DFT results

Formula; Space group; System; Theory; Remark; Result; experiment
Al2O2Se; I4/mmm, tetragonal; -; rSCAN; -; electronic DOS in a window of about ±0.2 eV centered on the Fermi energy 0.127 states/eV per atom; -
WGeSn; C2/m, monoclinic; -; PBE; -; electronic DOS in a window of about ±0.2 eV centered on the Fermi energy 0.321 states/eV per atom; -
calcite-type FeBO3; -; spin-restricted; r²SCAN; -; electronic DOS in a window of about ±0.2 eV centered on the Fermi energy 0.880 states/eV per atom; -
CuBiS2; P3m1, trigonal; pressure: 2 GPa; PBE; -; "electronic DOS in a window of about ±0.2 eV centered on the Fermi energy 0.572 states/eV per atom; average Fermi velocity 4.012 10⁵ m/s"; -
SnTiC2; R-3m; -; PW91; -; "electronic DOS in a window of about ±0.2 eV centered on the Fermi energy 0.207 states/eV per atom; average Fermi velocity 5.008 10⁵ m/s"; -
β-MgPd3; Pm-3m, cubic; -; PBEsol+SOC; -; electronic DOS in a window of about ±0.2 eV centered on the Fermi energy 0.979 states/eV per atom; -
B2 CoAl; Pm-3m, cubic; +1% biaxial strain parallel to (001); PBE; -; "electronic DOS in a window of about ±0.2 eV centered on the Fermi energy 0.450 states/eV per atom; average Fermi velocity 2.775 10⁵ m/s; strain energy 2.279 meV/atom; mean in-plane stress σ_∥ (positive = tensile) 3.125 GPa"; -
TiSnTaS6; -; sheet, in-plane ε_xx = ε_yy = +3.6%; LDA; -; electronic DOS in a window of about ±0.2 eV centered on the Fermi energy 0.221 states/eV per atom; -
Fe2RhNi; P4/mmm, tetragonal; uniaxial strain ε = -1.5% along [001]; PBE; -; "electronic DOS in a window of about ±0.2 eV centered on the Fermi energy 0.995 states/eV per atom; DOS spin polarization near E_F -72.78 %; maximum site-projected spin moment 3.156 Bohr magnetons; strain energy 1.836 meV/atom; σ (uniaxial, tension positive) -3.115 GPa"; -
V2O5; Cmmm; on the lattice of Ta2O5; PBE; -; electronic DOS in a window of about ±0.2 eV centered on the Fermi energy 0.360 states/eV per atom; -
SnReS4; P-6m2; -; r²SCAN+D3(BJ); -; electronic DOS in a window of about ±0.2 eV centered on the Fermi energy 0.329 states/eV per atom; -
MgReS4; P2/m, monoclinic; -; PBEsol; -; electronic DOS in a window of about ±0.2 eV centered on the Fermi energy 0.519 states/eV per atom; -
purple plague (AuAl2); -; -; PBE; -; "electronic DOS in a window of about ±0.2 eV centered on the Fermi energy 0.301 states/eV per atom; average Fermi velocity 10.95 10⁵ m/s; modulus of rigidity (Hill average) 40.29 GPa; E_VRH 107.4 GPa; C11 144.7 GPa; C12 88.78 GPa"; -
fluorite-type CoSi2; Fm-3m, cubic; +1.6% (001) biaxial strain, out-of-plane dimension fixed; WC; -; "electronic DOS in a window of about ±0.2 eV centered on the Fermi energy 0.354 states/eV per atom; average Fermi velocity 7.303 10⁵ m/s"; -
Si; Pm-3m, cubic; pressure: 10 GPa; GFN1-xTB (tight binding); -; "electronic DOS in a window of about ±0.2 eV centered on the Fermi energy 0.585 states/eV per atom; average Fermi velocity 8.379 10⁵ m/s"; -
PtNi3Si4; Pm, monoclinic; +1.5% biaxial strain parallel to (001); AM05; -; electronic DOS in a window of about ±0.2 eV centered on the Fermi energy 0.267 states/eV per atom; -
ZnGeN2; P-6m2, hexagonal; constrained to the ZnSiN2 lattice; r²SCAN; -; "electronic DOS in a window of about ±0.2 eV centered on the Fermi energy 0.263 states/eV per atom; average Fermi velocity 4.404 10⁵ m/s"; -
LaYTi2O6; P-3m1, trigonal; -; PBE; doubtful; "electronic DOS in a window of about ±0.2 eV centered on the Fermi energy 0.493 states/eV per atom; DOS spin polarization near E_F 37.42 %"; -
MoAg; Cmmm, orthorhombic; -; WC; -; "electronic DOS in a window of about ±0.2 eV centered on the Fermi energy 0.693 states/eV per atom; average Fermi velocity 5.623 10⁵ m/s"; -
Hf2Nb3CN4; Cm, monoclinic; strained +3% in shear between [001] and [010]; optB88-vdW; -; electronic DOS in a window of about ±0.2 eV centered on the Fermi energy 0.364 states/eV per atom; -
AgSbSe2; P4/mmm, tetragonal; -; PBE; -; electronic DOS in a window of about ±0.2 eV centered on the Fermi energy 0.290 states/eV per atom; -
GdFe5; P6/mmm, hexagonal; -; PBEsol; -; "electronic DOS in a window of about ±0.2 eV centered on the Fermi energy 0.935 states/eV per atom; DOS spin polarization near E_F 2.89 %"; -
Ge2SbGaTe5; P3m1, trigonal; -0.5% biaxial strain parallel to (0001); LDA; -; electronic DOS in a window of about ±0.2 eV centered on the Fermi energy 0.284 states/eV per atom; -
δ-NbN; -; -; PBE; doubtful; electronic DOS in a window of about ±0.2 eV centered on the Fermi energy 0.457 states/eV per atom; -
NbMn; Cmmm, orthorhombic; -; PW91; -; "electronic DOS in a window of about ±0.2 eV centered on the Fermi energy 1.100 states/eV per atom; average Fermi velocity 3.936 10⁵ m/s; DOS spin polarization near E_F 34.70 %; maximum site-projected spin moment 0.742 Bohr magnetons"; -
MnAgAl4; I4/mmm; -; optB88-vdW; -; "electronic DOS in a window of about ±0.2 eV centered on the Fermi energy 0.424 states/eV per atom; maximum site-projected spin moment 1.311 Bohr magnetons"; -
PrTiO2S; P4/mmm, tetragonal; -; PBE; not the ground state; "electronic DOS in a window of about ±0.2 eV centered on the Fermi energy 1.077 states/eV per atom; DOS spin polarization near E_F 73.64 %; maximum site-projected spin moment 2.194 Bohr magnetons"; -
MAX-phase Nb2GaC; -; -; revTPSS; -; electronic DOS in a window of about ±0.2 eV centered on the Fermi energy 0.422 states/eV per atom; -
Pr2CuO4; I4/mmm, tetragonal; -; LDA; -; "electronic DOS in a window of about ±0.2 eV centered on the Fermi energy 2.412 states/eV per atom; DOS spin polarization near E_F 97.27 %; maximum site-projected spin moment 1.676 Bohr magnetons"; ordered moment = 0.45 μB (single crystal, for Cu, 20 K, single-crystal neutron diffraction)
Li2BC2; I4/mmm; on the lattice of Ga2BC2; r²SCAN+SOC; -; electronic DOS in a window of about ±0.2 eV centered on the Fermi energy 0.444 states/eV per atom; -
IrNi3Si4; Pm, monoclinic; -; r²SCAN+rVV10; -; electronic DOS in a window of about ±0.2 eV centered on the Fermi energy 0.248 states/eV per atom; -
full-Heusler Co2MnGa; -; -; PBEsol; -; "electronic DOS in a window of about ±0.2 eV centered on the Fermi energy 0.543 states/eV per atom; average Fermi velocity 1.920 10⁵ m/s; DOS spin polarization near E_F 76.17 %; maximum site-projected spin moment 2.659 Bohr magnetons; polarization-averaged intraband plasma energy 2.158 eV; directionally averaged resistivity–mean free path product 26.03 10⁻¹⁶ Ω m²"; ordered moment = 3 μB (L21, for Mn)